{"compound": "Lu2GeSiO7", "space_group": "Cm", "method": "PBE", "cell volume per atom [Å3/atom]": 13.2}
{"compound": "TiNiCd", "space_group": "P-62m", "system": "Au substituting for Ni (next to 3 Cd, 2 Ni and 6 Ti), 11.1% Au", "method": "PBEsol", "lattice parameter a [Å]": 7.504, "c [Å]": 2.793, "⟨d_NN⟩ (dopant site, 11-fold coordination) [Å]": 2.803, "relative variation of the volume per atom [%]": 1.594}
{"compound": "Mn3Ir", "system": "(0001)-oriented film, thickness ~8 Å, Al replacing the outermost Mn atoms", "method": "vdW-DF-cx", "average DOS within approximately ±0.2 eV of the Fermi level [states/eV per atom]": 0.912}
{"compound": "beta-gallia", "method": "optB86b-vdW", "calculated energy gap [eV]": 2.34, "measured": "band gap = 4.8 eV"}
{"compound": "rhombohedral Y2ScAlN4", "space_group": "R3m, rhombohedral", "system": "neutral N-site vacancy (next to 6 Y), 32-atom supercell, referenced to the pure elements", "method": "r2SCAN", "defect formation energy [eV]": 4.39}
{"compound": "triclinic Zn4SnSiGe2N8", "space_group": "P1, triclinic", "method": "PET-OMat-S (machine-learned potential)", "cell volume per atom [Å3/atom]": 12.0}
{"compound": "orthorhombic HfSn3O8", "space_group": "Cmmm, orthorhombic", "method": "PBE", "cell volume per atom [Å3/atom]": 12.7}
{"compound": "L10 MnGa", "space_group": "P4/mmm, tetragonal", "system": "(110) surface plane, film 15.3 angstroms in thickness", "method": "PET-OMat-S (machine-learned potential)", "surface formation energy [J/m2]": 1.30}
{"compound": "monoclinic LuScSi2O7", "space_group": "C2, monoclinic", "system": "neutral Si-site vacancy, 33-atom supercell, referenced to the pure elements", "method": "MACE-MPA-0 (machine-learned potential)", "defect formation energy [eV]": 14.80}
{"compound": "InI", "space_group": "Cmcm", "system": "sheet, 1 layer", "method": "LDA", "calculated lowest direct band-gap energy E_dir [eV]": 2.178}
{"compound": "4H-SiC", "space_group": "P63mc", "system": "(10-10) surface, 8.0 Å film, hydrogen-capped", "method": "HSE06@PBE", "calculated energy gap [eV]": 3.78, "measured": "bulk SiC (4H, P63mc): band gap = 3.26 eV (300 K)"}
{"compound": "WMoS2Se2", "space_group": "Cm", "system": "sheet, 2 layers", "method": "HSE06@PBE", "remark": "doubtful", "IP [eV]": 5.32}
{"compound": "cubic Hg4Te3Se", "space_group": "P-43m, cubic", "method": "PBE0", "calculated largest energy gap near the Fermi level [eV]": 0.950, "calculated ε(lowest unoccupied) − ε(highest occupied) [eV]": 0.950}
{"compound": "rhombohedral AlIn2GaO6", "space_group": "R3, rhombohedral", "method": "PBEsol", "formation energy [eV per atom]": -2.07}
{"compound": "rhombohedral Sn3SSe5", "space_group": "R3, rhombohedral", "method": "PBE+D3(BJ)", "hole effective mass m_h* harmonically averaged over directions [m_e]": 0.551}
{"compound": "trigonal GaAlNP", "space_group": "P3m1, trigonal", "system": "(11-20) surface plane, film 6.9 angstroms in thickness", "method": "HSE06", "IP [eV]": 5.69}
{"compound": "WZ aluminium arsenide", "system": "(10-10) surface plane, film 3.5 angstroms in thickness", "method": "rev-vdW-DF2", "IP [eV]": 5.78, "measured": "AlAs (F-43m): ionisation energy = 6 eV"}
{"compound": "monoclinic In2Sc3AlN6", "space_group": "Cm, monoclinic", "method": "PBE", "remark": "doubtful", "electron effective mass [m_e]": 0.52}
{"compound": "GeSi3C3Sn", "space_group": "R3m", "system": "(11-20) surface, 8.4 Å film", "method": "PBEsol", "conduction band minimum below the vacuum level [eV]": 4.49}
{"compound": "Co2Ir2C", "space_group": "P4/mmm", "method": "optB88-vdW", "remark": "doubtful: it includes the strain energy of another functional's geometry", "formation energy [eV per atom]": 0.36}
{"compound": "rhombohedral LiMgH3", "space_group": "R3c, rhombohedral", "method": "PBE", "calculated lowest direct band-gap energy E_dir [eV]": 4.326}
{"compound": "tetragonal GeSi3O8", "space_group": "P-4, tetragonal", "system": "Si-site B (site 1 of 2), 1/6 substitution", "method": "PBEsol+D3", "calculated largest energy gap near the Fermi level [eV]": 4.466, "calculated ε(lowest unoccupied) − ε(highest occupied) [eV]": 0.262}
{"compound": "chalcopyrite silver aluminum diselenide", "system": "(110) surface plane, film 8.4 angstroms in thickness", "method": "HSE06@PBE", "calculated lowest direct band-gap energy E_dir [eV]": 2.801, "measured": "bulk AgAlSe2 (I-42d): band gap = 2.55 eV"}
{"compound": "orthorhombic ScInN2", "space_group": "Pmm2, orthorhombic", "method": "SevenNet-l3i5 (machine-learned potential)", "cell volume per atom [Å3/atom]": 12.3}